Computed values

We ran DFT (PBEsol) on Cd8SSe7 [P3m1] and found that its heat of formation is -0.56 eV per atom.
We ran PET-MAD-S 1.6 (machine-learned potential) on La$_{2}$SbTe [Cmme] and found that its K$_{0}$ is 52 GPa.
When Pt$_{2}$Se$_{3}$ [R$\bar{3}$m] is calculated with DFT (LDA) (remark: doubtful: it includes the strain energy of another functional's geometry), the heat of formation is -0.27 eV per atom.
We ran LAK on Ag3Pd3Sn2 [R3m] and found that its volume per atom is 18.7 Å³/atom.
We ran hybrid DFT (HSE06) on K$_{2}$CdSnCl$_{6}$ [R3] and found that its theoretical E$_{gap}$ is 3.19 eV.
We ran PET-MAD-S 1.6 (machine-learned potential) on Rb$_{2}$Sc$_{2}$P$_{2}$S [I4/mmm] and found that its heat of formation is -1.17 eV per atom.
When SnZrGe$_{2}$O$_{8}$ [P$\bar{4}$2m] is calculated with WC (remark: doubtful: it includes the strain energy of another functional's geometry), the heat of formation is -1.93 eV per atom.
We ran hybrid DFT (HSE06) on Mn$_{2}$Mg$_{5}$Ga [Pbam] and found that its magnetic moment per atom is 1.04 μB/atom.
We ran HSE06+D3 on 1T-HfSe$_{2}$ ([11$\bar{2}$0], [1$\bar{1}$00] shear strain component = +2.25%) and found that its theoretical smallest valence-to-conduction band gap at the same k-point is 2.059 eV, its strain energy per atom is 1.625 meV atom⁻¹ and its shear stress is 1.104 GPa. Experiment gives unstrained HfSe2 (1T, P-3m1) a smallest direct gap of 2.02 eV (reflectivity).
When Sc$_{5}$Ag$_{4}$Zn [P4/mmm] is calculated with DFT (PBEsol), the minimum optical phonon frequency ω$_{min}$ at the Γ point (imaginary modes negative) is 54.47 cm-1.
When Hg5SSeTe3 [R3m] is calculated with PET-OMAD-S (machine-learned potential), the K$_{0}$ is 44 GPa.
We ran PBE0@PBE on ordered Ge$_{0.25}$Si$_{0.75}$O$_{2}$ [P2/m] and found that its theoretical smallest valence-to-conduction band gap at the same k-point is 6.668 eV.